First-principles data

With DFT (PBE), we obtain for Li2TaNbO6 in R-3 (+0.8% biaxial strain in the (0001) plane) a theoretical smallest direct gap of 3.046 eV.
With r2SCAN meta-GGA, we obtain for rock-salt indium nitride in #225 (remark: without LO-TO splitting) a highest zone-center phonon of 284 cm⁻¹. When InN (F-43m) is measured, the highest zone-centre phonon is 457 cm⁻¹ (film, Raman scattering).
With DFT (PBE), we obtain for ScIn2GaN4 in Cmmm (+1.5% uniaxial strain along [001]) an energy relative to the unstrained cell of 1.393 meV/atom and a uniaxial stress, positive in tension of 2.642 GPa.
Calculations on monoclinic NbTiN$_2$ in #12 (uniaxial strain ε = +1.5% along [010]) with AM05 yield a density of states within about 0.2 eV of the Fermi level of 0.399 states/eV per atom, an energy relative to the unstrained cell of 2.663 meV/atom and a uniaxial stress, positive in tension of 5.743 GPa.
With DFT (PBE), we obtain for bcc iron in #229 an elastic constant C12 of 149.1 GPa, an elastic constant C44 of 102.5 GPa, a largest spin moment on one atom of 2.232 μB, a Poisson's ratio (Hill average) of 0.308, a longitudinal speed of sound in a polycrystal of 6.128 km/s and a transverse speed of sound in a polycrystal of 3.230 km/s. When it is measured, the C12 is 141 GPa (α, bcc, single crystal, 298 K), the C44 is 116 GPa (α, 298 K), the ordered moment is 2.22 μB (bcc, for Fe, polarised neutron diffraction), the Poisson's ratio is 0.28 (α, 293 K), the longitudinal speed of sound is 5960 m/s and the transverse speed of sound is 3224 m/s (293 K, soft iron).
With PET-OMAD-S+D3(BJ) (machine-learned potential), we obtain for trigonal Bi$_2$Mg$_2$Ba in #164 (+1.5% (0001) biaxial strain) a volume of 32.3 Å³ per atom. In the lab, unstrained Bi2Mg2Ba (P-3m1) shows a volume of 33.63 Å³/atom (diffraction).
Calculations on Chevrel-phase LaMo$_6$Se$_8$ with MACE-MPA-0 (machine-learned potential) yield a volume of 21.5 Å³ per atom.
With r2SCAN meta-GGA, we obtain for rhombohedral BiKO$_2$ in #166 (pressurized to 7.5 GPa) an electron effective mass of 0.35 electron masses.
Calculations on trigonal GaCuOS in #156 with DFT (PBEsol) yield a lowest optical phonon at the zone centre (negative if imaginary) of 36.78 cm⁻¹.
With DFT (PBEsol), we obtain for quartz (silica) in #154 an energy relative to the Cmcm structure of -9.41 meV/atom.
Calculations on trigonal Al$_2$ZnCGe in #156 with DFT (PBE) yield a density of 3.927 g/cm³ and a shortest distance from Ge to its first shell of neighbours of 2.743 Å.
With PET-OMat-S+D3(BJ) (machine-learned potential), we obtain for wurtzite BP in P63mc (-1% biaxial strain in the (0001) plane) a volume of 11.2 Å³ per atom. Measurements on unstrained BP (F-43m) find a volume of 11.68 Å³/atom (diffraction).
Calculations on rhombohedral Ca$_2$PI in #166 (+2.4% [11-20] uniaxial strain, lateral dimensions fixed) with PBE+D3(BJ) (remark: doubtful) yield an electron effective mass of 0.44 electron masses.
Calculations on Ba2TiZrO6 in P4/mmm (-1% uniaxial strain along [100]) with PET-OMAD-S (machine-learned potential) yield a volume of 13.5 Å³ per atom.
With LDA (VWN), we obtain for orthorhombic lanthanum gallate in #74 a theoretical band gap of 3.02 eV. In experiments on LaGaO3 (orthorhombic perovskite, Pnma), the band gap is 4.4 eV.
Calculations on SrLaGaO4 in I4mm (+0.5% biaxial strain in the (110) plane) with DFT (PBEsol) yield a hole mass (harmonic mean over directions) of 2.304 m_e, an energy relative to the unstrained cell of 0.490 meV/atom and a mean in-plane stress, positive in tension of 1.384 GPa.
Calculations on α-lithium aluminate in #166 (-2.4% (0001) biaxial strain) with DFT (PBE) yield a static dielectric constant of 11.1.
Calculations on 6H-silicon carbide in #186 (+1.2% (11-20) biaxial strain) with DFT (PBEsol) yield a lattice constant a of 3.104 Å, a lattice constant c of 15.29 Å, a density of 3.157 g/cm³, a mean distance to the nearest neighbour of 1.893 Å, a shortest distance from Si to its first shell of neighbours of 1.892 Å and a longest distance from Si to its first shell of neighbours of 1.913 Å. As measured, SiC (6H, P63mc) has a density of 3.22 g/cm³ (ceramic, commercial pressure-densified, proprietary additives). As measured, unstrained SiC (moissanite, P63mc) has a = 3.08, c = 15.07 Å (6 formula units per cell).
Calculations on monoclinic ordered SnGe$_{0.5}$Si$_{1.5}$N$_4$ in #6 (uniaxial strain ε = -1.2% along [001]) with r2SCAN meta-GGA yield an electron effective mass of 0.35 electron masses.
Calculations on hexagonal Ge$_3$C in #186 (+0.75% (0001) biaxial strain) with DFT (PBE) yield a density of states within about 0.2 eV of the Fermi level of 0.162 states/eV per atom, an energy relative to the unstrained cell of 0.852 meV/atom and a mean in-plane stress, positive in tension of 1.273 GPa.
With PET-OMat-S (machine-learned potential), we obtain for orthorhombic In$_7$P$_6$As in #44 (uniaxial strain ε = -0.5% along [001]) a volume of 26.8 Å³ per atom.
Calculations on orthorhombic zinc aluminate in #62 with MACE-MPA-0 (machine-learned potential) yield a volume of 9.6 Å³ per atom. In the lab, ZnAl2O4 (Fd-3m) shows a volume of 9.46 Å³/atom (diffraction).
Calculations on ZnS2O5 in Pbcn with DFT (PBEsol) yield a formation energy of -1.21 eV per atom.
Calculations on monoclinic Mo$_2$W$_5$C$_7$ in #8 (uniaxial strain ε = +3.6% along [001]) with r2SCAN meta-GGA yield a volume of 10.6 Å³ per atom.
With DFT (PBE), we obtain for monoclinic Sn$_3$Ge$_4$S$_7$ in #12 a density of 4.667 g/cm³, a mean distance to the nearest neighbour of 2.712 Å, a lattice constant a of 17.29 Å, a lattice constant b of 3.955 Å, a lattice constant c of 9.796 Å and a β of the conventional cell of 112.3 °.
With DFT (PBEsol), we obtain for monoclinic HfSnSiO$_6$ in #3 (pressurized to 1.5 GPa) a lattice constant a of 5.533 Å, a lattice constant b of 6.291 Å, a lattice constant c of 5.687 Å, a density of 3.969 g/cm³, a mean distance to the nearest neighbour of 1.755 Å and a shortest distance from Sn to its first shell of neighbours of 1.923 Å.
With DFT (PBE), we obtain for trigonal TiSiC$_2$ in #156 (at the lattice parameters of HfSiC$_2$) a mean distance to the nearest neighbour of 2.013 Å and a mean distance from the Ti site to its 4 nearest neighbours of 2.094 Å.
With DFT (PBEsol), we obtain for hexagonal manganese telluride (ferromagnetic (0001) planes stacked antiferromagnetically) a density of states within about 0.4 eV of the Fermi level of 0.305 states/eV per atom, a largest spin moment on one atom of 4.220 μB and an energy relative to the ferromagnetic start of -149.5 meV per Mn atom. When MnTe (NiAs type, P63/mmc) is measured, the ordered moment is 5 μB (for Mn).
With MACE-MPA-0+D3(BJ) (machine-learned potential), we obtain for anatase HfO2 in I41/amd a shear modulus (Hill average) of 45.41 GPa, a Young's modulus (Hill average) of 125.0 GPa, an energy relative to the P21/c structure of 45.08 meV/atom, a Poisson's ratio (Hill average) of 0.377, a longitudinal speed of sound in a polycrystal of 5.263 km/s and a transverse speed of sound in a polycrystal of 2.340 km/s. When HfO2 (P21/c) is measured, the shear modulus is 109.2 GPa (powder, sonic resonance at room temperature). When HfO2 (phase not stated) is measured, the Young's modulus is 220 GPa and the Poisson's ratio is 0.2.
With SevenNet-0 (machine-learned potential), we obtain for rhombohedral GaZnYO$_4$ in #160 (-1.6% (10-10) biaxial strain) a volume of 12.6 Å³ per atom.
Calculations on an isolated sheet of molybdenum sulfide selenide with DFT-LDA (remark: doubtful) yield an electron affinity of 3.83 eV.
With DFT (PBEsol), we obtain for tetragonal WHfO$_5$ in #107 an electron effective mass of 0.43 electron masses.